Calculated properties

* Lu$_{2}$Zr$_{2}$Ag (space group I4/mmm): HSE06 calculated VBM–CBM gap 0.00 eV
* BeInAlTeSe$_{3}$ (space group P1): mTASK calculated VBM–CBM gap 2.48 eV
* In$_{2}$AlGaO$_{6}$ (space group Cm): r²SCAN+D3(BJ) calculated VBM–CBM gap 2.65 eV
* Nb$_{2}$Ta$_{2}$CN$_{3}$ (space group P3m1), lattice fixed to that of Nb$_{2}$Mo$_{2}$CN$_{3}$: HSE06 calculated VBM–CBM gap 0.00 eV
* KNaSe (space group F$\bar{4}$3m): HSE06 calculated VBM–CBM gap 3.02 eV
* Cs$_{2}$LiTlCl$_{6}$ (space group Fm$\bar{3}$m): HSE06 calculated VBM–CBM gap 2.97 eV
* MnGeF6 (space group P-1): evGW0@r²SCAN calculated VBM–CBM gap 7.31 eV
* Ga$_{4}$AlPAs$_{4}$ (space group R3m), -1.5% (0001) biaxial strain: HSE06 calculated VBM–CBM gap 1.71 eV
* BeCu$_{2}$GeSe$_{2}$S$_{2}$ (space group C2): HSE06 calculated VBM–CBM gap 1.23 eV
* Al$_{5}$P$_{2}$As$_{2}$Sb (space group R3m): HSE06 calculated VBM–CBM gap 0.91 eV
* CaHfP (space group P4/nmm): r2SCAN calculated VBM–CBM gap 0.00 eV
* RbTlPdF$_{3}$Br (space group Pm), -1% (001) biaxial strain: DD-r²SCANH calculated VBM–CBM gap 4.39 eV
* ZrSSe (space group P3m1): HSE12s calculated VBM–CBM gap 1.34 eV; vs experiment: ZrSSe (alloy, P-3m1): band gap 1.32 eV (optical absorption)
* smithsonite (zinc(II) carbonate) (space group R$\bar{3}$c), under 3 GPa: DD-RSH-CAM calculated VBM–CBM gap 8.45 eV
* AgCuCdSnTe$_{4}$ (space group I$\bar{4}$): r²SCAN0 calculated VBM–CBM gap 1.51 eV
* LiVOsSn (space group F-43m): PBE0 calculated VBM–CBM gap 1.48 eV
* Ga$_{2}$AlPAs$_{2}$ (space group I$\bar{4}$m2), +1.6% (001) biaxial strain: DD-r²SCANH calculated VBM–CBM gap 1.93 eV
* PbCdSTe (space group P3m1): HSE06 calculated VBM–CBM gap 1.39 eV
* AuSbSe$_{2}$ (space group R$\bar{3}$m): LDA (remark: doubtful: the gap is so narrow that the bands may be crossed or inverted) calculated VBM–CBM gap 0.03 eV
* Ba$_{4}$Tl$_{3}$InBi$_{2}$As$_{2}$ (space group Cm): HSE06 calculated VBM–CBM gap 1.06 eV
* Mg8SeSTe6 (space group Pm), +2% uniaxial strain along [010]: r2SCAN calculated VBM–CBM gap 3.04 eV
* AgLiZnTe2 (space group P3m1): CAM-B3LYP calculated VBM–CBM gap 3.72 eV
* magnesium monoxide (space group P4$_{2}$/mnm): HISS calculated VBM–CBM gap 6.08 eV; vs experiment: MgO (rock-salt, Fm-3m): band gap 8.0 eV (approximate value)
* Zr6PtAg (space group Pm-3): LDA calculated VBM–CBM gap 0.00 eV